Computed values

According to r2SCAN, SrAg2S2 in P-3m1 has a lowest optical phonon at the zone centre (negative if imaginary) of 64.49 cm⁻¹.

At the PBEsol level, CGe3PbSi3 in Pmm2 (+1.2% equibiaxial strain in (100)) shows a lowest optical phonon at the zone centre (negative if imaginary) of 76.67 cm⁻¹.

At the MACE-MPA-0 (machine-learned potential) level, Bi4CdSr4Zn in Cm (+2.4% equibiaxial strain in (001)) shows a lowest optical phonon at the zone centre (negative if imaginary) of 38.01 cm⁻¹.

At the PBEsol level, B2O6SnTi in R-3 (+1.6% equibiaxial strain in (11-20)) shows a lowest optical phonon at the zone centre (negative if imaginary) of -76.62 cm⁻¹, a mean electronic relative permittivity of 5.752 and a long-wavelength refractive index (mean over directions) of 2.398.

According to PBEsol, IrNiV6 in Pm-3 has a lowest optical phonon at the zone centre (negative if imaginary) of 142.0 cm⁻¹, an electron-phonon coupling constant λ of 0.499 and an electrons' mean free path at 300 K of 2.627 nm.

At the r2SCAN level, F5InKRb in Pmmm shows a lowest optical phonon at the zone centre (negative if imaginary) of -38.95 cm⁻¹, a mean electronic relative permittivity of 1.898 and a long-wavelength refractive index (mean over directions) of 1.378.

At the PBEsol level, RbScTe2 in P63/mmc (+0.8% equibiaxial strain in (0001)) shows a lowest optical phonon at the zone centre (negative if imaginary) of 31.96 cm⁻¹, a mean electronic relative permittivity of 8.282 and a long-wavelength refractive index (mean over directions) of 2.878.

According to r2SCAN, Ti5Te in Cmmm has a lowest optical phonon at the zone centre (negative if imaginary) of 134.2 cm⁻¹.

According to HISS+SOC, LaMg2Zn2 in I4/mmm has a lowest optical phonon at the zone centre (negative if imaginary) of 94.34 cm⁻¹.

At the HSE06+D3 level, sulphuryl chloride in Fdd2 (6 GPa) shows a lowest optical phonon at the zone centre (negative if imaginary) of -59.56 cm⁻¹.

At the GFN1-xTB (tight binding) level, rhombohedral molybdenum disulphide (ε_[11-20] = +1.5%, uniaxial) (remark: doubtful: it relaxed to a cell whose proportions differ from the given one's by over 8%) shows a lowest optical phonon at the zone centre (negative if imaginary) of 234.8 cm⁻¹.

At the HSE06 level, Cd3Mg2S3Te2 in R3m (ε_[11-20] = -0.8%, uniaxial) shows a lowest optical phonon at the zone centre (negative if imaginary) of 26.20 cm⁻¹.

At the r2SCAN level, chalcostibite copper antimony disulfide (-1.5% equibiaxial strain in (001)) shows a lowest optical phonon at the zone centre (negative if imaginary) of 34.66 cm⁻¹, a mean lattice thermal conductivity at 300 K of 3.393 W/(m K) and a mean lattice thermal conductivity at 300 K with a single isotope of each element of 3.404 W/(m K). In the lab, unstrained CuSbS2 (Pnma) shows a thermal conductivity of 1.5 W/(m K) (300 K).

According to r2SCAN, O2Ru2S4Sr in C2 (-2% equibiaxial strain in (001)) has a lowest optical phonon at the zone centre (negative if imaginary) of -45.81 cm⁻¹.

According to PBEsol, AsGaIn5P5 in P3m1 (-2% equibiaxial strain in (11-20)) has a lowest optical phonon at the zone centre (negative if imaginary) of 30.45 cm⁻¹.

At the MACE-MPA-0 (machine-learned potential) level, CdNa2Se4Si in I-42m shows a lowest optical phonon at the zone centre (negative if imaginary) of 27.61 cm⁻¹.